Calculated properties

| Formula | Space group | System | experimental value | Method | Remark | Calculated band gap [eV] |
|---|---|---|---|---|---|---|
| α-Li₂O | - | - | band gap 8.0 eV | PBE+D3(BJ) | - | 5.12 |
| PbGeCSi | P3m1 | at 6 GPa | - | rev-vdW-DF2 | - | 0.00 |
| MnFe2Al | I4/mmm | - | - | LDA | doubtful: the gap is so narrow that the bands may be crossed or inverted | 0.02 |
| Li2Zn2AlSb | R3m | +2% uniaxial strain along [0001] | - | rev-vdW-DF2 | - | 0.00 |
| Ga₂AlBN₄ | Pm | (001) biaxial strain, ε = -3% | - | PBEsol | - | 1.99 |
| Ba₂ZrHfO₆ | P4/mmm | at 10 GPa | - | PW91 | - | 3.38 |
| GeSnO₄ | Cmmm | +3% strain applied along the [010] axis | - | HSE06@PBE | - | 2.60 |
| GaAlAs₂ | Cm | +1.5% strain applied along the [100] axis | - | HSE06@PBE | - | 1.72 |
| rock-salt NaCl | Fm-3m | - | band gap 8.6 eV (298 K) | LDA | - | 5.07 |
| KTiH₃ | Pm3̄m | at the lattice parameters of KVH₃ | - | r²SCAN | - | 0.00 |
| SrCaHfZrO₆ | F4̄3m | at 6 GPa | - | PBEsol | - | 3.51 |
| ZrTaSe₄ | P3̄m1 | at the lattice parameters of ZrPtSe₄ | - | PBE+D3(BJ) | - | 0.00 |
| TaVCSi | R3m | at 15 GPa | - | PBE | - | 0.00 |
| HgZn₃S₄ | P3m1 | - | - | PBE | - | 1.00 |
| CsRbF₂ | P4/mmm | - | - | r2SCAN+D3(BJ) | - | 5.94 |
| Cs₂NaScCl₆ | P4/mmm | at 8 GPa | - | LDA | - | 3.06 |
| LaF₃ | P3̄m1 | at 12 GPa | LaF3 (P-3c1) at ambient pressure: band gap 9.7 eV | PBE+SOC | - | 6.79 |
| Rb₂BrI | P4/mmm | at the lattice parameters of Cs₂BrI | - | HSE06@PBE | - | 3.89 |
| In2AlSb3 | P-3m1 | - | - | r2SCAN+SOC | - | 0.00 |
| VNbO₄ | Cmmm | - | - | MS2 | - | 0.00 |
| TaNbC | P3m1 | -1.5% strain applied along the [0001] axis | - | PBE | - | 0.00 |
| L10 PdAu | P4/mmm | - | - | r²SCAN | - | 0.00 |
| Co₂PtNi | Pmmm | - | - | r2SCAN+rVV10 | - | 0.00 |
| CdZnAsCl | R3m | - | - | AM05 | - | 0.00 |
| K₂LiVS₄ | Fddd | (001) biaxial strain, ε = -1% | - | r2SCAN+rVV10 | - | 1.73 |
| InGaS₂ | P6̄m2 | (0001) biaxial strain, ε = +2% | - | PBE+D3(BJ) | - | 0.66 |
| Cd₂SeS | Pmn2₁ | (001) biaxial strain, ε = +1.5% | - | HSE06@PBE | - | 1.46 |
| Sc₂GaN₃ | P3̄m1 | at the lattice parameters of Sc₂AlN₃ | - | LDA | - | 0.64 |
| cubic elpasolite Rb₂KVF₆ | - | - | - | r²SCAN | - | 0.00 |
| YSc2As3 | P4/mmm | - | - | r²SCAN | - | 0.00 |
| ZrTi₃Si₄ | Pmm2 | - | - | RPBE | - | 0.00 |
| LiBiPb₂O₆ | R3 | (0001) biaxial strain, ε = -0.5% | - | PBEsol | - | 0.81 |